DFT (r2SCAN) predicts that the lead cadmium sulfide PbCdS$_2$ (space group P3m1, trigonal) (at 2 gigapascals) has a calculated band gap of 1.33 eV.

rMS-RPBEl predicts that the sodium terbium telluride NaTbTe$_2$ (space group R$\bar{3}$m, rhombohedral) has a volume of 33.2 Å³ per atom.

hybrid DFT (HSE06) gives the Rh-Pt compound Rh$_6$Pt (space group C2/m, monoclinic) (+0.8% uniaxial deformation along [010]) a calculated band gap of 0.00 eV.

MACE-MPA-0 (machine-learned potential) gives Ca$_3$ScNSb$_2$ (space group Immm, orthorhombic) (+1% uniaxial deformation along [010]) an energy relative to the unstrained cell of 0.697 meV/atom and a uniaxial stress, positive in tension of 0.913 GPa.

BEEF-vdW gives Mn7CuN2 (space group P4/mmm) (remark: doubtful) a density of states within about 0.2 eV of the Fermi level of 0.848 states/eV per atom, a spin polarisation near the Fermi level of -36.56 % and a largest spin moment on one atom of 2.955 μB.

PBEsol+DMFT gives the zirconium cobalt tin antimonide Zr$_8$Co$_4$SnSb$_3$ (space group Cm, monoclinic) a largest lasting moment of a d shell in the paramagnet of 0.134 μB, a largest instantaneous moment of a d shell of 1.454 μB and a mass enhancement of the quasiparticles of 1.111.

HSE06+D3 gives Rn (space group Fm-3m) a calculated band gap of 6.07 eV.

DFT (r2SCAN) gives the magnesium telluride MgTe (space group Fm$\bar{3}$m, cubic) (under uniaxial strain of +1% in the [001] direction, other dimensions fixed) an onset of strong absorption (10 per μm) of 2.960 eV, a reflectance at 589 nm of 26.23 %, a refractive index at 589 nm of 3.100, an extinction coefficient at 589 nm of 0.000, a refractive index at 193 nm of 1.670 and an extinction coefficient at 193 nm of 2.760.

r²SCAN+D3(BJ) predicts that MoSeTe (space group Pm, monoclinic) (-0.5% (001) biaxial strain) has a lattice constant a of 6.045 Å, a lattice constant b of 3.374 Å, a lattice constant c of 13.65 Å, a density of 7.218 g/cm³, a mean distance to the nearest neighbour of 2.622 Å and a shortest distance from Mo to its first shell of neighbours of 2.518 Å.

DFT (PBEsol) predicts that the Ca-Pd-Ga compound CaPdGa (space group P2$_1$/c, monoclinic) (ε$_{biax}$ = +3% in the (100) plane, all other strains zero) has a calculated band gap of 0.00 eV.

DFT (r2SCAN) predicts that CaMn2O5 (space group Pmmn) has a largest spin moment on one atom of 2.689 μB.

hybrid DFT (HSE06) predicts that Al$_7$P$_2$As$_3$Bi$_2$ (space group R3m, rhombohedral) has a calculated smallest direct gap of 0.402 eV.

WC gives the Pt-Cu-Mn compound Pt$_2$Cu$_2$Mn (space group R$\bar{3}$m, rhombohedral) (with the lattice vectors of Pt$_2$Cu$_2$Al) a net moment of 0.75 μB per atom.

SevenNet-l3i5 (machine-learned potential) gives HfZr$_4$C$_4$P (space group I4/mmm, tetragonal) a shear modulus (Hill average) of 121.8 GPa, a Young's modulus (Hill average) of 304.5 GPa, an elastic constant C11 of 364.8 GPa, an elastic constant C12 of 156.0 GPa, an elastic constant C13 of 86.53 GPa and an elastic constant C33 of 440.6 GPa.

MS2 gives K$_2$SrSb$_2$O$_7$ (space group I4/mmm, tetragonal) an energy of formation of -2.02 eV per atom.

rVV10 gives the tin selenide SnSe (space group P2$_1$/m, monoclinic) (-3% uniaxial deformation along [100]) a longest distance from Sn to its first shell of neighbours of 3.055 Å and a mean transverse strain of 0.901 %.

SevenNet-0 (machine-learned potential) predicts that Sr$_4$OSe$_3$ (space group P4/mmm, tetragonal) has a shear modulus (Hill average) of 25.64 GPa, a Young's modulus (Hill average) of 64.46 GPa, an elastic constant C11 of 76.59 GPa, an elastic constant C12 of 35.42 GPa, an elastic constant C13 of 20.57 GPa and an elastic constant C33 of 91.36 GPa.

PBE0-1/3 predicts that Sr$_2$Ca$_2$AsBiO (space group I4mm, tetragonal) (+3% (110) biaxial strain) (remark: doubtful) has an extinction coefficient at 589 nm of 0.000.

AM05 predicts that the lithium nitride Li$_3$N (space group P6/mmm, hexagonal) (ε$_{biax}$ = +2% in the (0001) plane, all other strains zero) (remark: doubtful) has a static permittivity of 11.9. In the lab, unstrained Li3N (P6/mmm) shows a static permittivity of 6 (along c, infrared reflectivity).

DFT (r2SCAN) gives BiSbTe$_2$O$_7$ (space group C2/m, monoclinic) a volume of 16.7 Å³ per atom.

DFT (PBEsol) predicts that ordered In$_{0.625}$Ga$_{0.375}$As (space group Pmm2, orthorhombic) (Pmm2-ordered, unlike-pair fraction 54%) has an energy of formation of -0.22 eV per atom.

mTASK gives simple cubic P (remark: doubtful: the k-mesh, or the interpolation on it, may be too coarse) a reflectance at 589 nm of 87.00 %, a refractive index at 589 nm of 1.044, an extinction coefficient at 589 nm of 5.287, a refractive index at 193 nm of 2.143 and an extinction coefficient at 193 nm of 2.014. Experiment gives P (cubic) a refractive index of 2.12 (at 589 nm).

SOGGA gives the Fe-Pt-Al compound Fe$_2$PtAl$_3$ (space group P4/mmm, tetragonal) (-1% uniaxial deformation along [100]) a net moment of 0.09 μB per atom.

r²SCAN+rVV10 predicts that MnGa$_2$S$_2$Se$_2$ (space group P1, triclinic) has a volume of 23.0 Å³ per atom.

MS1 predicts that Na2FeC5N6H4O3 (space group Pnnm) (-1% biaxial strain in the (001) plane) (remark: doubtful) has a hole mass (harmonic mean over directions) of 5.589 m_e.

PET-OMAD-S (machine-learned potential) predicts that the strontium nickel chloride SrNiCl$_6$ (space group R$\bar{3}$, rhombohedral) has a volume of 23.4 Å³ per atom.

MACE-MPA-0 (machine-learned potential) predicts that the Re-Ir compound ReIr$_3$ (space group P6$_3$/mmc, hexagonal) has a volume of 14.4 Å³ per atom.

DFT (PBEsol) gives RhNi3Cu4 (space group I4/mmm) (at 20 GPa) a density of states within about 0.2 eV of the Fermi level of 1.412 states/eV per atom, a spin polarisation near the Fermi level of -28.01 % and a largest spin moment on one atom of 0.309 μB.

evGW@r²SCAN gives Li$_2$CuTaSe$_2$S$_2$ (space group Fmm2, orthorhombic) a calculated band gap of 2.29 eV.

hybrid DFT (HSE06) gives CuNiCl$_3$I (space group P1, triclinic) (remark: not the ground state) a largest spin moment on one atom of 1.652 μB.

WC gives NaCrSe2 (space group P-3m1) (at 3 GPa) a largest spin moment on one atom of 2.751 μB, a magnetocrystalline anisotropy (positive for an easy axis) of 0.004 meV/atom, a magnetocrystalline anisotropy per volume (positive for an easy axis) of 0.035 MJ/m³ and an orbital moment of the most magnetic element of 0.002 μB. In the lab, NaCrSe2 (R-3m) at ambient pressure shows an ordered moment of 2.36 μB (for Cr, powder neutron diffraction).

DFT (PBEsol) gives the Pu-Rh compound PuRh$_3$ (space group Pm$\bar{3}$m, cubic) a lowest optical phonon at the zone centre (negative if imaginary) of 96.35 cm⁻¹.